First-principles data

Compound, Case, Functional, Remark, Highest zone-center phonon [cm-1], experimental value
hR3-CaSi2, -1.2% equibiaxial strain in (0001), GGA-PBEsol, without LO-TO splitting, 430, "unstrained CaSi2 (layered Zintl phase, R-3m): highest zone-centre phonon = 415 cm⁻¹ (powder, Raman spectroscopy)"